compound & space group & system & method & remark & result & observed \\
\hline
trigonal WMo$_{3}$SSe$_{7}$ & No. 156 & - & HSE12s & - & calculated band gap 0.9 eV & - \\
rhombohedral Mg$_{4}$Pd$_{3}$Au intermetallic & No. 166 & - & optB86b-vdW & - & density of states within about 0.2 eV of the Fermi level 0.340 states/eV per atom & - \\
trigonal AsAlNSb & No. 156 & with the lattice vectors of InAlNSb & DFT (r2SCAN) & doubtful & mean Fermi velocity 7.464 10⁵ m/s & - \\
monoclinic ordered Ge$_{0.875}$Si$_{0.125}$ & No. 8 & +0.75% [100] uniaxial strain & GFN1-xTB (tight binding) & - & volume 24 Å³ per atom & - \\
Nb2MoWO10 & P-4m2 & - & DFT (r2SCAN) & - & density of states within about 0.4 eV of the Fermi level 0.297 states/eV per atom & - \\
trigonal W$_{2}$MoSe$_{4}$Te$_{2}$ & No. 156 & +1.5% biaxial strain parallel to (0001), zero out-of-plane strain & SevenNet-0+D3(BJ) (machine-learned potential) & - & energy relative to the unstrained cell 6.415 meV/atom; mean in-plane stress, positive in tension 3.023 GPa & - \\
wolframite-type GaTaO4 & P2/c & -1% biaxial strain in the (010) plane & DFT (r2SCAN) & - & energy relative to the unstrained cell 2.584 meV/atom; mean in-plane stress, positive in tension -3.919 GPa & - \\
triclinic C$_{8}$H$_{10}$N$_{14}$O$_{4}$ & No. 2 & (001)-plane biaxial strain: -2% & r2SCAN+D4 & - & volume 9 Å³ per atom & unstrained C8H10N14O4 (P-1): volume = 9.96 Å³/atom (150 K, diffraction) \\
monoclinic Mn$_{3}$Fe$_{2}$Co intermetallic & No. 8 & - & MACE-MPA-0 (machine-learned potential) & without LO-TO splitting & highest zone-center phonon 231 cm⁻¹ & - \\
C14H4S12 & P-1 & -1% biaxial strain in the (001) plane & rVV10 & - & electron effective mass 2.51 electron masses & - \\
hexagonal ScAl$_{2}$ intermetallic & No. 191 & - & TM & - & formation energy -0.5 eV per atom & ScAl2 (Fd-3m): formation enthalpy = -141.6 kJ/mol (reaction calorimetry) \\
tetragonal Re$_{2}$Ir$_{3}$Zn intermetallic & No. 123 & - & DFT (PBEsol) & - & formation energy -0.2 eV per atom & - \\
tetragonal rubidium scandium bismuth sulfide Rb$_{2}$Sc$_{2}$Bi$_{2}$S & No. 139 & - & OFR2 & - & calculated band gap 0.0 eV & - \\
Fe$_{6}$N$_{2}$NiPt & #139 & - & BEEF-vdW & - & density of states within about 0.4 eV of the Fermi level 0.918 states/eV per atom; spin polarisation near the Fermi level -64.44 %; largest spin moment on one atom 2.524 μB & - \\
trigonal tantalum vanadium nitride TaVN$_{2}$ & No. 164 & - & AM05 & - & density of states within about 0.4 eV of the Fermi level 0.446 states/eV per atom & - \\
trigonal MgZn$_{3}$S$_{3}$Te & No. 156 & - & DFT (r2SCAN) & - & volume 22 Å³ per atom & - \\